At the PBE level, AuZn (space group P213) shows a total magnetic moment per atom of 0.00 Bohr magnetons per atom.
At the r2SCAN level, the lanthanum gold silicide La<sub>3</sub>Au<sub>4</sub>Si<sub>4</sub> (space group Immm, No. 71) shows a cell volume per atom of 21.6 Å³/atom.
At the r2SCAN+U level, the sodium copper iron oxide Na<sub>2</sub>CuFeO<sub>4</sub> (space group I-4, No. 82) shows a calculated E<sub>g</sub> (direct) of 0.99 eV.
According to r2SCAN, intermetallic SrNi<sub>2</sub> (space group Fd-3m, No. 227) has a cell volume per atom of 16.6 Å³/atom.
At the r2SCAN+D4 level, Br<sub>7</sub>Si<sub>3</sub> (space group R-3, No. 148) shows a D<sub>calc</sub> of 3.47 g cm⁻³ and a formation energy with respect to competing phases of 202 meV per atom.
According to r2SCAN+rVV10, PbCr2S4 (space group P2/m) has a D<sub>calc</sub> of 5.00 g cm⁻³ and an atomisation energy per atom of 4.17 eV atom⁻¹. In experiments on PbCr2S4 (hexagonal), the density is 4.756 g/cm³ (calculated from measured lattice parameters, X-ray density).
At the PBE+U level, the magnesium vanadium oxide MgV<sub>2</sub>O<sub>4</sub> (space group P2<sub>1</sub>/c, No. 14) shows a total magnetic moment per atom of 0.00 Bohr magnetons per atom.
At the r2SCAN+rVV10 level, Cu2MnS2 (space group P-3m1) shows a D<sub>calc</sub> of 5.40 g cm⁻³, a formation energy with respect to competing phases of 50 meV per atom and an atomisation energy per atom of 4.10 eV atom⁻¹.
According to HSEsol, As<sub>4</sub>CdMgSi<sub>2</sub> (space group I-4, No. 82) has a calculated bandgap energy of 1.80 eV.
According to r2SCAN+rVV10, the sodium selenide Na<sub>2</sub>Se (space group I4<sub>1</sub>/acd, No. 142) has a D<sub>calc</sub> of 2.84 g cm⁻³, a formation energy with respect to competing phases of 72 meV per atom and an atomisation energy per atom of 2.84 eV atom⁻¹. As measured, Na2Se (Fm-3m) has a density of 2.625 g/cm³ (283 K) and a cohesive energy of 2.72 eV per atom (heats of formation).
At the HSE06 level, Cs2CuSb (space group Cmcm) shows an enthalpy of formation of -0.40 eV atom⁻¹.
According to r2SCAN, phenakite-type Li<sub>2</sub>MoO<sub>4</sub> has a cell volume per atom of 13.4 Å³/atom. In the lab, it shows a volume of 13.49 Å³/atom (150 K, diffraction).
At the HSE06 level, the rubidium palladium hydride Rb<sub>2</sub>PdH<sub>2</sub> (space group I4/mmm, No. 139) shows a total magnetic moment per atom of 0.00 Bohr magnetons per atom.
According to r2SCAN, CeFN (space group P4/nmm, No. 129) has a D<sub>calc</sub> of 6.55 g cm⁻³, a formation energy with respect to competing phases of -60 meV per atom and an atomisation energy per atom of 6.06 eV atom⁻¹.
According to r2SCAN, rock-salt YP (space group Fm-3m) has a cell volume per atom of 22.9 Å³/atom. When YP (Fm-3m) is measured, the volume is 22.69 Å³/atom (diffraction).
At the HSE06 level, the lithium mercury sulfide Li<sub>8</sub>Hg<sub>3</sub>S<sub>7</sub> (space group C2/m, No. 12) shows a calculated bandgap energy of 2.72 eV.
According to HSE06, SrRu4Sb12 (space group Im-3) has a calculated bandgap energy of 0.00 eV. In the lab, SrRu4Sb12 (Im-3) shows a band gap of 0 eV (filled skutterudite, a metal, no gap).
According to r2SCAN+U+rVV10, the iron niobium iodide FeNbI<sub>6</sub> (space group C2, No. 5) (remark: the magnetic order is undecided) has a total magnetic moment per atom of 0.00 Bohr magnetons per atom.
At the r2SCAN+rVV10 level, As<sub>2</sub>Cl<sub>2</sub>O<sub>15</sub>Rb<sub>6</sub> (space group R-3m, No. 166) shows a calculated bandgap energy of 3.95 eV.
According to r2SCAN, CuAu-I-type AsGa<sub>2</sub>Sb has a total magnetic moment per atom of 0.00 Bohr magnetons per atom.
According to r2SCAN+U, the strontium manganese hafnium oxide Sr<sub>2</sub>MnHfO<sub>6</sub> (space group I4/m, No. 87) has a total magnetic moment per atom of 0.00 Bohr magnetons per atom.
At the r2SCAN+U level, LiCoBO3 (space group P-1) shows a largest local moment of 2.53 μ_B, a μ<sub>0M</sub> of 0.00 T and a ferromagnetic stabilization energy relative to the lowest competing magnetic order of -3 meV per magnetic atom.
According to r2SCAN, the calcium magnesium oxide CaMg<sub>8</sub>O<sub>9</sub> (space group Immm, No. 71) has an enthalpy of formation of -2.95 eV atom⁻¹.
According to r2SCAN+U, the bismuth nickel rhenium oxide BiNiReO<sub>6</sub> (space group P-1, No. 2) has a total magnetic moment per atom of 0.00 Bohr magnetons per atom.
According to r2SCAN, the vanadium molybdenum carbide VMo<sub>2</sub>C<sub>2</sub> (space group R-3m, No. 166) has a shear modulus of elasticity of 128 GPa and an E-modulus of 334 GPa.
At the HSE06 level, the uranium oxide UO<sub>3</sub> (space group P6<sub>3</sub>/mmc, No. 194) shows a HSE06 band gap of 2.60 eV. In the lab, UO3 (Pm-3m) shows a band gap of 2.17 eV (experimental value quoted from Idriss).
At the r2SCAN level, intermetallic LuPdSn (space group Pnma, No. 62) shows a cell volume per atom of 21.1 Å³/atom.
At the r2SCAN level, CuLaO<sub>6</sub>PtSr (space group R3, No. 146) shows a largest local moment of 0.85 μ_B, a μ<sub>0M</sub> of 0.19 T and a ferromagnetic stabilization energy relative to the lowest competing magnetic order of 29 meV per magnetic atom.
According to r2SCAN, Y2Zn2In (space group P4/mbm) has an enthalpy of formation of -0.52 eV atom⁻¹.
According to PBEsol, Cu4AsTe3 (space group Fmm2) has a D<sub>calc</sub> of 7.19 g cm⁻³ and a density of states at the Fermi energy of 0.42 per eV per atom.
At the r2SCAN level, intermetallic Ni<sub>2</sub>MnIn (space group I4/mmm, No. 139) shows a cell volume per atom of 13.7 Å³/atom. When Ni2MnIn (Fm-3m) is measured, the volume is 13.96 Å³/atom (diffraction).
At the r2SCAN+rVV10 level, the indium rhodium iodide InRhI<sub>6</sub> (space group R-3, No. 148) shows an enthalpy of formation of -0.36 eV atom⁻¹.